Computed values

When AlCuAu2 (P4/mmm, no. 123) is calculated with DFT-LDA, the lowest optical phonon at the zone centre (negative if imaginary) is 34.28 cm⁻¹. We ran r2SCAN meta-GGA on InZn5V2 (C222, no. 21) and found that its lowest optical phonon at the zone centre (negative if imaginary) is 57.45 cm⁻¹. We ran r2SCAN meta-GGA on Zn4O3S (I-42m, no. 121) (at 8 GPa) and found that its lowest optical phonon at the zone centre (negative if imaginary) is 107.4 cm⁻¹, its mean electronic relative permittivity is 4.831 and its long-wavelength refractive index (mean over directions) is 2.198. We ran MACE-MPA-0 (machine-learned potential) on MgHgTe2 (C2/m) and found that its lowest optical phonon at the zone centre (negative if imaginary) is 15.75 cm⁻¹. When Ti2SiMoC4 (P3m1, no. 156) is calculated with r2SCAN meta-GGA, the lowest optical phonon at the zone centre (negative if imaginary) is 79.41 cm⁻¹. When 2H-Ge (-1.2% biaxial strain in the (11-20) plane) is calculated with GFN1-xTB (tight binding), the lowest optical phonon at the zone centre (negative if imaginary) is 46.46 cm⁻¹. We ran DFT (PBEsol) on Zn3Sr2 (Immm, no. 71) and found that its lowest optical phonon at the zone centre (negative if imaginary) is 67.78 cm⁻¹. We ran HSE06 hybrid DFT on BaAl2O4 (P6322) (+1.5% uniaxial strain along [1-100]) and found that its lowest optical phonon at the zone centre (negative if imaginary) is 30.28 cm⁻¹. When LiAsF6 (Fm-3m, no. 225) is calculated with PET-MAD-S 1.6 (machine-learned potential), the lowest optical phonon at the zone centre (negative if imaginary) is -72.77 cm⁻¹. When MnCu4Se4 (I-42m, no. 121) (at 4 GPa) is calculated with PET-OMat-S (machine-learned potential), the lowest optical phonon at the zone centre (negative if imaginary) is 56.56 cm⁻¹. When Pb2SnCGe2 (I-4m2, no. 119) is calculated with r2SCAN meta-GGA, the lowest optical phonon at the zone centre (negative if imaginary) is 40.02 cm⁻¹. We ran PET-OMat-S+D3(BJ) (machine-learned potential) on Bi2MgO6 (P4_2/mnm, no. 136) (+3% uniaxial strain along [001]) and found that its lowest optical phonon at the zone centre (negative if imaginary) is 26.39 cm⁻¹. When Al4InZn3La2 (Amm2, no. 38) is calculated with r2SCAN meta-GGA, the lowest optical phonon at the zone centre (negative if imaginary) is 74.70 cm⁻¹. We ran DFT (PBEsol) on PtCoY2B (P4/mmm, no. 123) and found that its lowest optical phonon at the zone centre (negative if imaginary) is -32.05 cm⁻¹. We ran HSE06 hybrid DFT on PdLaSi (I4_1md, no. 109) and found that its lowest optical phonon at the zone centre (negative if imaginary) is 74.16 cm⁻¹. We ran r2SCAN meta-GGA on 15R-ZnS (R3m, no. 160) (+1.2% uniaxial strain along [11-20]) and found that its lowest optical phonon at the zone centre (negative if imaginary) is 49.18 cm⁻¹, its mean electronic relative permittivity is 5.391 and its long-wavelength refractive index (mean over directions) is 2.322. As measured, unstrained ZnS (F-43m) has an electronic permittivity of 5.13. As measured, unstrained ZnS (phase not stated) has a refractive index of 2.26 (at 3000 nm).